Simulation summary

[Boltzmann equation in the hybrid HSE06] Ca4TiN4 (space group P-1): proportion of lattice thermal conductivity due to interband phonon tunnelling at 300 K (Boltzmann transport, HSE06) = 11.93 %, κ_L,max/κ_L,min at 300 K (HSE06, BTE) = 1.32, κ_L along the lowest-κ direction at 300 K (HSE06, BTE) = 4.14 W m⁻¹ K⁻¹, average phonon linewidth as a percentage of frequency at 300 K from a BTE calculation at the HSE06 level = 1.98 %, average lattice thermal conductivity at 300 K (HSE06) = 4.68 W m⁻¹ K⁻¹
[HSE06 hybrid DFT] MgHg4Se5 (space group I-4m2): theoretical energy gap = 0.41 eV
[HSE06, with r²SCAN's spin-orbit correction] PtTeCl2 (space group P-1): theoretical bandgap of the photodiode absorber = 1.78 eV
[r2SCAN meta-GGA] BaMn2Bi2 (space group P-3m1): phonon mean free path at 50% cumulative lattice thermal conductivity at 300 K (BTE, r2SCAN) = 45.8 nm, Γ_4ph/Γ_total of heat-carrying phonons at 300 K (r2SCAN, BTE) = 11.7 %
[r2SCAN meta-GGA] HgCdSeS (space group I2_12_12_1): ρ_calc = 6.43 g/cm3, E_hull (compound itself excluded from the hull) = 33 meV per atom, cohesive energy per atom = 2.26 eV atom⁻¹
[r2SCAN meta-GGA] Zr6RuBi2 (space group P-62m): bulk modulus B_0 = 113 GPa
[Boltzmann equation in r²SCAN+rVV10, with Sr's mass set to 175] SrAs2O6 (space group P6_3/mcm), temperature: 300, mass of: Sr, mass: 175.0: wave-like tunneling fraction of the lattice thermal conductivity at 300 K from the Boltzmann transport equation in r2SCAN with the mass of one element altered = 1.90 %, Γ_4ph/Γ_total of heat-carrying phonons at 300 K (r2SCAN, BTE, mass of one element changed) = 3.2 %, mean free path Λ_50 at which the normalized cumulative κ_lat reaches 0.5 (r²SCAN BTE, one element's mass modified, T = 300 K) = 31.7 nm, r2SCAN phonon thermal conductivity in the a direction at 300 K from Boltzmann transport theory with one element's mass artificially altered = 16.65 W m⁻¹ K⁻¹, phonon thermal conductivity along the b axis at T = 300 K from r²SCAN Boltzmann transport calculations with the mass of one atomic species modified = 16.65 W m⁻¹ K⁻¹, phonon thermal conductivity in the c direction at 300 K from the BTE with r2SCAN force constants and one element assigned a different mass = 7.60 W m⁻¹ K⁻¹
[r2SCAN meta-GGA] CaNi2Cu3 (space group Cmmm): net magnetic moment μ = 0.00 μB/atom
[HSE06+D3] CuPt-ordered GaAlAs2: theoretical energy gap = 1.93 eV
[r2SCAN meta-GGA] In2Ga4O9 (space group C2/m): ρ_calc = 6.17 g/cm3, E_hull (compound itself excluded from the hull) = 9 meV per atom, cohesive energy per atom = 4.78 eV atom⁻¹
[Boltzmann equation in r²SCAN] CsHoZnTe3 (space group Cmcm): r2SCAN BTE coherent share of κ_lat at 300 K = 8.10 %, ratio of maximum to minimum directional lattice thermal conductivity at 300 K from the Boltzmann transport equation with the r2SCAN functional = 4.22, lattice thermal conductivity along the least conductive direction at 300 K (BTE, r2SCAN) = 0.35 W m⁻¹ K⁻¹, mean relative phonon linewidth at 300 K (r2SCAN) = 2.6 %, r²SCAN-calculated mean κ_ph at 300 K = 0.895 W m⁻¹ K⁻¹
[PBEsol, with independent particles] Al5Se8 (space group F-43m), gap: HSE06, wavelength: 193, period: 100, width: 30, height: 150: film RI at 193 nm = 2.43, extinction coefficient k of the film at 193 nm = 2.36
[r2SCAN meta-GGA] Hf5ZrN6 (space group C2/m): ρ_calc = 12.68 g/cm3, E_hull (compound itself excluded from the hull) = 40 meV per atom, cohesive energy per atom = 7.46 eV atom⁻¹, density of states at the Fermi energy = 0.29 per eV per atom
[r²SCAN+rVV10] InSe (space group I4/mmm): ρ_calc = 6.54 g/cm3, E_hull (compound itself excluded from the hull) = 39 meV per atom, cohesive energy per atom = 3.29 eV atom⁻¹; vs experiment: InSe (phase not stated): density 5.55 g/cm³
[r²SCAN+rVV10] Gd2SeI2 (space group R-3m): net magnetic moment μ = 0.00 μB/atom
[r2SCAN meta-GGA] YCuSn2 (space group P4/nmm): ρ_calc = 7.22 g/cm3, E_hull (compound itself excluded from the hull) = 32 meV per atom, cohesive energy per atom = 4.11 eV atom⁻¹, density of states at the Fermi energy = 0.45 per eV per atom
[HSE06 hybrid DFT] hexagonal La2O2S (space group P-3m1): theoretical minimum vertical gap between the valence and conduction bands = 4.42 eV
[HSE06+D3] AgCuInGaTe4 (space group I-4): theoretical minimum vertical gap between the valence and conduction bands = 1.27 eV, ρ_calc = 6.18 g/cm3, E_hull (compound itself excluded from the hull) = 4 meV per atom
[r²SCAN+U] HfTiO4 (space group P2/c): E_f = -3.58 eV atom⁻¹; vs experiment: HfTiO4 (orthorhombic alpha-PbO2 type, disordered, Pbcn): formation enthalpy -3.513 eV/atom (powder, 298 K, oxide-melt solution calorimetry with tabulated oxide enthalpies)
[r²SCAN, intrinsic part, bands filled at 300 K] Sc2OsAu (space group Fm-3m): r2SCAN spin Hall conductivity with spin polarization parallel to the spin current = 0 ħ/e S/cm, spin Hall conductivity σ_SH from the r2SCAN meta-GGA = -35 ħ/e S/cm
[G0W0@r²SCAN] Ti2ZnN MAX phase: hot-electron lifetime at 2 eV (G0W0) = 4.5 fs, inelastic mean free path (IMFP) of 2 eV electrons from G₀W₀ = 1.2 nm, inelastic mean free path (IMFP) of 5 eV electrons from G₀W₀ = 0.4 nm, τ_h at 2 eV (G₀W₀) = 3.2 fs, G0W0 hole inelastic mean free path at 2 eV = 0.8 nm
[r2SCAN meta-GGA] fresnoite (Ba2TiSi2O8), (201)-oriented surface (remark: may be polar): surface energy γ = 1.03 J/m2
[HSE06+D3] Y2Te2Se (space group P-3m1): net magnetic moment μ = 0.00 μB/atom
[r²SCANh] K3SmSb2O6 (space group P-3m1) (remark: without LO-TO splitting): maximum zone-center phonon frequency (no LO-TO splitting) = 809 1/cm
[r²SCAN, Reuss's bound at 300 K] Cs2Li2TiO4 (space group P-1): bulk modulus in the Reuss approximation at T = 300 K from the r2SCAN meta-GGA = 30.3 GPa
[r²SCANh] beta-HfMo2O8: E_f = -2.53 eV atom⁻¹
[HSE06 hybrid DFT] Ca2FeAlPO3 (space group P4/nmm): phonon mean free path at 50% cumulative lattice thermal conductivity at 300 K (BTE, HSE06) = 23.6 nm, 4-phonon scattering normalised by total scattering for heat-transporting modes at 300 K (phonon Boltzmann equation, HSE06 hybrid DFT) = 10.9 %
[r²SCAN+rVV10] AgPt2Se3 (space group P-3m1): E_f = -0.36 eV atom⁻¹
[r2SCAN meta-GGA] Li3Sc5O8 (02-21) surface (space group R-3m): surface energy γ = 1.37 J/m2
[Boltzmann equation in r²SCAN] CuPt-ordered Ga2AsP: r2SCAN BTE coherent share of κ_lat at 300 K = 0.23 %, ratio of maximum to minimum directional lattice thermal conductivity at 300 K from the Boltzmann transport equation with the r2SCAN functional = 1.10, lattice thermal conductivity along the least conductive direction at 300 K (BTE, r2SCAN) = 39.32 W m⁻¹ K⁻¹, r2SCAN BTE mode-averaged phonon linewidth normalized by frequency at 300 K = 0.56 %, r²SCAN-calculated mean κ_ph at 300 K = 42.1 W m⁻¹ K⁻¹; vs experiment: GaP0.5As0.5 (alloy, F-43m): thermal conductivity 0.14 W/(cm K) (polycrystal, 273 K, Te-, Se- or Si-doped, n = 2-4e18 cm-3)
[r2SCAN meta-GGA] TiNbAlC (space group P63mc): ρ_calc = 5.27 g/cm3, E_hull (compound itself excluded from the hull) = 0 meV per atom, cohesive energy per atom = 6.30 eV atom⁻¹, density of states at the Fermi energy = 0.32 per eV per atom
[anisotropic Eliashberg theory in r²SCAN] Sc6CN2 (space group C2/m): T_c (anisotropic Eliashberg, r2SCAN) = 0.0 K